DFT results

| Crystal | Space group | System | experiment | Functional | Remark | Calculated minimum vertical gap between the valence and conduction bands [eV] |
|---|---|---|---|---|---|---|
| scheelite-type strontium molybdate | I4_1/a, no. 88 | on the r2SCAN structure | - | G0W0 from r2SCAN | - | 6.18 |
| rhombohedral vanadium(III) oxide | - | - | V2O3 (monoclinic, antiferromagnetic insulator, C2/c): band gap 0.75 eV (single crystal, optical conductivity) | r2SCAN+U | - | 0.87 |
| monoclinic Hg3Te4Tl2 | C2/c, no. 15 | on the r2SCAN+rVV10 structure | optical gap 0.9 eV (at an unstated temperature) | DD-RSH-CAM with spin-orbit coupling | - | 1.17 |
| Cs2SO4 | Pnma | - | - | revPBE | - | 4.77 |
| monoclinic dithallium tritelluride | Cc, no. 9 | on the r2SCAN+rVV10 structure | Tl2Te3 (C2/c): band gap 0.7 eV | LC-ωPBE | - | 4.98 |
| ilmenite sodium bismuthate(V) | - | on the r2SCAN structure | - | G0W0 from HSE06 | - | 3.61 |
| BaMnO3 | P63mc | on the r2SCAN+U structure | - | PBE0 | - | 4.65 |
| Hg3AsS4Br | P63mc | - | - | B3LYP | it relaxed far from the starting structure | 2.83 |